First-principles data

## tin tetrachloride (SnCl₄) (space group P2/c), ε_biax = +0.8% in the (001) plane
SevenNet-l3i5+D3(BJ) (machine-learned potential) results
volume per atom: 27.6 Å3/atom

## TaNbAsP (space group Pc), +1.6% biaxial strain in the (010) plane
PBE results
volume per atom: 17.2 Å3/atom

## NiRu (space group P4/mmm)
LDA results
volume per atom: 11.7 Å3/atom

## IrHf₂NbO₈ (space group Cmm2), uniaxially strained by -1.2% along [100]
PET-OMat-S (machine-learned potential) results
volume per atom: 12.1 Å3/atom

## PdAu3Sn (space group P3m1), -2.25% biaxial strain in the (0001) plane
r2SCAN results
volume per atom: 19.4 Å3/atom

## Hf₂ZrS₆ (space group C2/m)
PET-OMAD-S+D3(BJ) (machine-learned potential) results
volume per atom: 20.3 Å3/atom

## Li₃SrGaTe₄ (space group P-43m)
PBE results
volume per atom: 32.1 Å3/atom

## AlBNSb (space group Pmm2)
PET-OMat-S (machine-learned potential) results
volume per atom: 15.0 Å3/atom

## ordered W₀.₅Mo₀.₅Te₂ (space group P-6m2)
MACE-MPA-0+D3(BJ) (machine-learned potential) results
volume per atom: 24.5 Å3/atom

## GaBP₂ (space group P-4m2)
r2SCAN+D4 results
volume per atom: 15.5 Å3/atom

## Ge₂V₂Te₅ (space group P-3m1)
LDA results
volume per atom: 24.5 Å3/atom

## Ga₆AlAs₆Sb (space group Cm)
LDA results
volume per atom: 23.3 Å3/atom

## LaCo₃B₄O₁₂ (space group R32)
SevenNet-l3i5 (machine-learned potential) results
volume per atom: 10.3 Å3/atom

## Zr₂Ti₂NbN₅ (space group C2/m), ε_biax = -2% in the (001) plane
r2SCAN results
volume per atom: 10.5 Å3/atom

## Pb₂CoZnO₄ (space group P4/mmm)
MACE-MPA-0 (machine-learned potential) results
volume per atom: 16.3 Å3/atom

## CaMg₂As₂ (space group P-3m1), ε_biax = +0.8% in the (0001) plane
PBE+D4 results
volume per atom: 23.7 Å3/atom
observed: unstrained CaMg2As2 (P-3m1): volume 23.26 Å³/atom (diffraction)

## Na₅LiS₆ (space group Amm2), ε_biax = +2.4% in the (010) plane
WC results
volume per atom: 22.2 Å3/atom

## Ca₃ZnF₈ (space group Cmmm), ε_biax = -3.6% in the (100) plane
PBEsol results
volume per atom: 13.8 Å3/atom

## Pb₃HgMgTe₅ (space group R3m), at 2 gigapascals
PBE results
volume per atom: 31.0 Å3/atom

## ordered Ga₀.₅Al₁.₅O₃ (space group R-3), ε_biax = +1% in the (0001) plane
LDA results
volume per atom: 9.2 Å3/atom

## Fe₅Co₆Pt₂Ni (space group P4mm), uniaxially strained by +1.5% along [110]
PBEsol results
volume per atom: 11.6 Å3/atom

## TiPt₃Si₄ (space group Pm), ε_biax = +3% in the (001) plane
PBE results
volume per atom: 16.0 Å3/atom

## ordered Cd₀.₅Zn₀.₅ClBr (space group Cm), ε_biax = +1% in the (100) plane
r2SCAN+D3(BJ) results
volume per atom: 25.3 Å3/atom

## CuBiSCl₂ (space group Cmcm)
SevenNet-l3i5+D3(BJ) (machine-learned potential) results
volume per atom: 21.1 Å3/atom
observed: volume 21.81 Å³/atom (diffraction)

## RbZrFeAs₂ (space group I-4m2), opposite spins on successive (001) layers
PBEsol results
volume per atom: 25.2 Å3/atom

## SnSi₂C₃ (space group I-4m2), ε_biax = -2.4% in the (001) plane
PBEsol results
volume per atom: 11.7 Å3/atom

## LiSbO₂ (space group C2/c)
PBEsol results
volume per atom: 15.1 Å3/atom

## Sc₂AlN₃ (space group P-3m1), uniaxially strained by -1.2% along [0001]
SevenNet-0 (machine-learned potential) results
volume per atom: 10.4 Å3/atom

## RuGe (space group Pm-3m)
LDA results
volume per atom: 13.2 Å3/atom

## In₂CS (space group P3m1), ε_biax = -1% in the (0001) plane
PBEsol+D3(BJ) results
volume per atom: 19.7 Å3/atom

## Ag₃Sb (space group Pmmn), ε_biax = +1% in the (010) plane
PBE results
volume per atom: 20.1 Å3/atom
observed: unstrained Ag3Sb (Pmmn): volume 19.03 Å³/atom (diffraction)

## ordered Sc₀.₇₅In₀.₂₅N (space group C2/m)
PET-OMat-S (machine-learned potential) results
volume per atom: 11.9 Å3/atom